First-principles data

Within PET-OMat-S+D3(BJ) (machine-learned potential), Ga₃Cd₃Te₂SeI₃ (P31m, no. 157) is found to have a G_VRH of 12.25 GPa, an E_Hill of 30.96 GPa, a stiffness matrix element C11 of 52.79 GPa, a stiffness matrix element C12 of 17.09 GPa, a stiffness matrix element C13 of 9.48 GPa and a stiffness matrix element C33 of 29.56 GPa.
CuSrSeF (P4/nmm, no. 129) (+2% strain along [110], no Poisson relaxation) was studied in DFT (PBEsol), where its lowest optical-branch frequency at the BZ center (negative for an imaginary mode) equals 37.25 cm⁻¹.
PtTa (P4/nmm, no. 129) was studied in hybrid DFT (HSE06) (remark: doubtful: it includes the strain energy of another functional's geometry), where its formation energy from the elements equals -0.77 eV atom⁻¹.
Within MACE-MPA-0 (machine-learned potential), CuCdCa (P4/nmm, no. 129) is found to have a G_VRH of 16.81 GPa, an E_Hill of 44.13 GPa, a stiffness matrix element C11 of 52.47 GPa, a stiffness matrix element C12 of 30.13 GPa, a stiffness matrix element C13 of 33.37 GPa and a stiffness matrix element C33 of 55.57 GPa.
Within MS-PBEl, AlTa₃C₂ MAX phase is found to have a calculated band gap Eg of 0.00 eV.
HfIn2 (P4/mmm) was studied in DFT (r2SCAN), where its volume per atom equals 23.5 Å3/atom.
Within AM05, Ga₃CuP₂S₂ (P4̄m2, no. 115) is found to have a lowest optical-branch frequency at the BZ center (negative for an imaginary mode) of 70.39 cm⁻¹.
Within PBEsol+D3, Cu2CdSiSe2Te2 (C2) is found to have an electron effective mass m* of 0.06 m_e.
Within DFT (PBEsol), ZnMg₂S₂Se (Cmc2₁, no. 36) is found to have a formation energy from the elements of -1.16 eV atom⁻¹.
Within DFT (PBEsol), HfZrRu2P2 (P-4m2) is found to have a volume per atom of 17.2 Å3/atom.
ZnIn2SiP4 (I-42m) was studied in DFT (PBEsol), where its volume per atom equals 21.9 Å3/atom.
vacancy-ordered double perovskite Cs₂TeBr₆ (Fm3̄m, no. 225) was studied in mBEEF, where its volume per atom equals 39.7 Å3/atom. Experiment gives it a volume of 35.85 Å³/atom (diffraction).
Within DFT (r2SCAN), Na₂H₂ClF₃ (Pm, no. 6) is found to have a ρ_calc of 2.073 g/cm^3, an average nearest-neighbour interatomic distance of 1.461 Å, a length of lattice vector a of 4.825 Å, a b-axis length of 3.614 Å, a lattice constant c of 6.457 Å and a lattice parameter β (conventional cell) of 92.45 deg.
Within HSE06+D3(BJ), NbTe₂Br₂ (P1̄, no. 2) (+1.5% equibiaxial strain in (001)) is found to have a calculated lowest direct band-gap energy E_dir of 1.183 eV.
GdCuO2 (P63/mmc) (-3% biaxial strain in the (0001) plane, other dimensions held) was studied in rigid-ion Morse (force field) (remark: doubtful: it relaxed to a cell whose proportions differ from the given one's by over 8%), where its lowest optical-branch frequency at the BZ center (negative for an imaginary mode) equals -37.21 cm⁻¹.
Within hybrid DFT (HSE06), Na₂KPOS₃ (Cm, no. 8) (P = 0.5 GPa) is found to have a calculated band gap Eg of 4.29 eV.